{"compound": "CuIn2AsTe2", "space_group": "I-4m2", "method": "HSE06", "calculated smallest direct band-gap energy Eg,dir [eV]": 0.63}
{"compound": "C14 Ta2Ni3Si", "method": "PBEsol", "magnetization M [Bohr magnetons per atom]": 0.0}
{"compound": "alpha-strontium metatantalate", "system": "temperature: 300", "method": "PBEsol", "κ_lat,c (300 K, BTE, PBEsol) [W/m·K]": 3.41}
{"compound": "lacunar spinel GaMo4S8", "space_group": "F-43m", "method": "r2SCAN", "D_calc [g/cm³]": 5.03, "energy relative to competing phases [meV/atom]": -10, "cohesive energy Ec [eV per atom]": 4.69}
{"compound": "LaGaTe2", "space_group": "Cmcm", "method": "HSEsol", "formation energy from the elements [eV per atom]": -1.2}
{"compound": "CuAlTe2", "space_group": "I-42d", "method": "an optimally tuned hybrid (PBE-based)", "optimally tuned αSR [%]": 25.8, "second central moment of the Wannier function used in the tuning procedure [Å²]": 5.46}
{"compound": "Mg3Rh4Sb", "space_group": "R-3m", "system": "(11-20) facet", "method": "r2SCAN", "γ_surf [J/m²]": 1.6}
{"compound": "Y3Pd2Zn9", "space_group": "Immm", "system": "(100) facet", "method": "r2SCAN", "γ_surf [J/m²]": 1.3}
{"compound": "Sc6Ni5", "space_group": "Immm", "method": "r2SCAN", "D_calc [g/cm³]": 5.08, "energy relative to competing phases [meV/atom]": 31, "cohesive energy Ec [eV per atom]": 4.71, "density of states at the Fermi energy [per eV per atom]": 0.67}
{"compound": "Na2ZnPtO4", "space_group": "P2/m", "method": "strained cells' levels (r2SCAN, without spin-orbit coupling)", "hole deformation potential Ξh [eV]": 1.5}
{"compound": "δ-tungsten carbide", "method": "r2SCAN", "ratio of the second-largest to the largest principal plasma energy": 1, "solar absorptance of a flat surface [%]": 57, "daylight transmittance at a film thickness of 200 nm [%]": 0.00, "negative of the ratio of the real to the imaginary part of the permittivity at 555 nm": 0.00, "reflectance at 555 nm [%]": 44, "reflectance difference between polarizations at 555 nm [points]": 4}
{"compound": "LiGdUF8", "space_group": "I-4", "method": "r2SCAN+U", "D_calc [g/cm³]": 5.92, "energy relative to competing phases [meV/atom]": 59}
{"compound": "CdZnSeS", "space_group": "R3m", "method": "phonons at Γ and the response to a field (r2SCAN+rVV10)", "static relative permittivity supplied to AMSET": 9.2, "effective polar phonon energy [meV]": 33}
{"compound": "Y2PdGa", "space_group": "P21/m", "method": "r2SCAN", "magnetization M [Bohr magnetons per atom]": 0.0}
{"compound": "Al3BP4", "space_group": "P-43m", "method": "HSE06", "calculated band gap [eV]": 1.8}
{"compound": "Mg2GaAsN4", "space_group": "Pmn21", "method": "DD-r2SCANH with spin-orbit coupling", "Eg^dir − Eg (DD-r2SCANH) [eV]": 0.00}
{"compound": "Sr2MgGe2O7", "space_group": "P-421m", "method": "HSE06", "calculated smallest direct band-gap energy Eg,dir [eV]": 5.60, "D_calc [g/cm³]": 4.24, "energy relative to competing phases [meV/atom]": -18}
{"compound": "TlDyTe2", "space_group": "R-3m", "method": "r2SCAN", "bulk modulus [GPa]": 34}
{"compound": "Y3Ge5", "space_group": "P-62c", "method": "r2SCAN", "formation energy from the elements [eV per atom]": -0.8}
{"compound": "CaSn(BO3)2", "space_group": "R-3", "method": "HISS", "calculated bandgap energy Eg from HISS [eV]": 6.97, "offset of the lowest direct gap above the band gap calculated with HISS [eV]": 0.37}
{"compound": "Li7Nb8O24", "space_group": "P1", "method": "r2SCAN", "formation energy from the elements [eV per atom]": -2.7}
{"compound": "Na2N2F", "space_group": "R-3m", "method": "r2SCAN+rVV10", "volume [A^3/atom]": 13}
{"compound": "Sc5Rh", "space_group": "C2/m", "system": "(100) facet", "method": "PBEsol", "vacuum work function [eV]": 3.1}
{"compound": "GaSiO3", "space_group": "P-31m", "method": "HSE06", "calculated smallest direct band-gap energy Eg,dir [eV]": 5.41, "D_calc [g/cm³]": 4.24, "energy relative to competing phases [meV/atom]": 63}
{"compound": "Ba3SrNb2O9", "space_group": "P63/m", "method": "HSE06", "volume [A^3/atom]": 16, "expt.": "volume 16.36 Å³/atom (diffraction)"}
{"compound": "Al2BiSb", "space_group": "I-42d", "method": "HSE06+D3", "formation energy from the elements [eV per atom]": 0.0}
{"compound": "Sr5Mn5O13", "space_group": "P4/m", "method": "r2SCAN with the gap of HSE06, with independent particles", "Im(ñ) of the film at 193 nm": 1.08, "thin-film refractive index (n) at λ = 193 nm": 1.92}
{"compound": "palladium dioxide", "space_group": "P42/mnm", "method": "r2SCAN", "volume [A^3/atom]": 11}
{"compound": "Ag2Ga2SeS3", "space_group": "C2", "method": "G₀W₀@r2SCAN, with spin-orbit coupling where it matters, at 300 K", "G0W0 hole density-of-states effective mass [m₀]": 0.95}
{"compound": "Gd2HgO4", "space_group": "P-3m1", "method": "r2SCAN", "formation energy from the elements [eV per atom]": -2.8}
{"compound": "YSc3O6", "space_group": "Ia-3", "method": "r2SCANh", "calculated band gap [eV]": 5.1}
{"compound": "Mg2ZnO3", "space_group": "Immm", "system": "temperature: 300, bands: hse06, carriers: electrons, doping: 19", "method": "strained cells' levels (r2SCAN, without spin-orbit coupling)", "electron deformation potential [eV]": 7.2}